DFT results

* La3SbBi2 [Immm, no. 71]: DFT-PBEsol volume per atom 35 Å³ per atom
* Hf2AgIn [P4/mmm, no. 123]: DFT-PBEsol volume per atom 20 Å³ per atom
* WAl3 [P4/mmm, no. 123]: BEEF-vdW volume per atom 16 Å³ per atom
* NaCl-type SrSe: DFT (r2SCAN) volume per atom 31 Å³ per atom [expt.: volume 30.23 Å³/atom (diffraction)]
* Hf4CoAg [P4/mmm]: optPBE-vdW volume per atom 19 Å³ per atom
* Cd2PtAg [P4/mmm, no. 123]: optB88-vdW volume per atom 18 Å³ per atom
* TaNbGeSi3 [P4mm, no. 99]: DFT-PBEsol volume per atom 15 Å³ per atom
* Rb2AgRhF6 [Fm-3m]: hybrid DFT (HSE06) volume per atom 17 Å³ per atom
* Ni2Pd7 [Fmmm, no. 69]: r²SCAN+rVV10 volume per atom 14 Å³ per atom
* Heusler Rh2CuSn [Fm-3m, no. 225]: DFT (LDA) volume per atom 14 Å³ per atom [expt.: volume 14.51 Å³/atom (diffraction)]
* GaB4P4Sb [I-4, no. 82]: DFT-PBEsol volume per atom 14 Å³ per atom
* Ti4AgZn [P4/mmm, no. 123]: DFT (r2SCAN) volume per atom 17 Å³ per atom